DFT results

[r2SCAN] PdTa2 in Fmmm, (115) facet: vacuum work function = 4.31 eV
[r2SCANh] defect chalcopyrite Al2Te4Zn (remark: without LO-TO splitting): highest-frequency Γ mode without LO–TO splitting = 330 cm⁻¹
[r2SCAN] TmMoO4 in C2/c: average volume per atom = 11.7 Å3/atom
[r2SCAN] Al2GaTi in I4/mmm: net magnetic moment μ = 0.00 μ_B/atom
[r2SCAN] wadeite-type O9Rb2Si3Ti: average volume per atom = 13.8 Å3/atom; vs expt.: volume 13.65 Å³/atom (diffraction)
[r2SCAN] La2Pt3Si in P21/m: Allen-Dynes logarithmic average frequency ω_ln calculated with the r2SCAN functional = 8.1 meV, intrinsic London penetration depth calculated with r²SCAN = 81 nm, r2SCAN superconducting coherence length in the clean limit = 152 nm, superconducting gap variation over the Fermi surface (r2SCAN) = 47 %, electron–phonon coupling constant times mean square phonon energy in r2SCAN = 107 meV²
[r2SCAN+rVV10 with independent particles and HSE06's gap, where absorption reaches 1 per μm] CuMgGaSe3 in Cm: threshold energy hν for an absorption coefficient of 1 per micron = 1.51 eV
[Boltzmann equation in r2SCAN] thortveitite-type In2O7Si2: relative coherence contribution to the lattice thermal conductivity at 300 K (BTE, r2SCAN) = 2.75 %, ratio of largest to smallest principal lattice thermal conductivity at 300 K from the phonon Boltzmann equation at the r²SCAN level = 1.33, r2SCAN phonon thermal conductivity κ_ph in the direction of poorest heat conduction at 300 K = 8.17 W/m-K, ⟨Γ/ω⟩ (phonon BTE, r2SCAN, 300 K) = 1.63 %, directionally averaged lattice thermal conductivity κ_L at 300 K from the r2SCAN phonon BTE = 9.36 W/m-K